DFT results

## rhombohedral Ca2Pd2O5 (R-3m, #166)
r2SCAN meta-GGA results
energy of formation: -1.53 eV/atom

## monoclinic Ta2VBi (Pm, #6)
r2SCAN+rVV10 results
energy of formation: 0.02 eV/atom

## orthorhombic calcium diiodide (Pbcn, #60)
r2SCAN meta-GGA results
energy of formation: -1.83 eV/atom
lab value: CaI2 (P-3m1): formation enthalpy -536.4 kJ/mol (quoted from a thermochemical compilation)

## cubic Hf5Nb3 (Im-3m, #229)
r2SCAN meta-GGA results
energy of formation: 0.19 eV/atom

## monoclinic GaHf3N5 (P21/m, #11)
r2SCAN meta-GGA results
energy of formation: -1.55 eV/atom

## LiSbS2 (P-3m1)
r2SCAN+rVV10 results
energy of formation: -0.71 eV/atom

## cubic AsTe3 (Ia-3d, #230)
r2SCAN+rVV10 results
energy of formation: 0.10 eV/atom

## hexagonal BaSr3Pt5 (P-62m, #189)
r2SCAN meta-GGA results
energy of formation: -0.71 eV/atom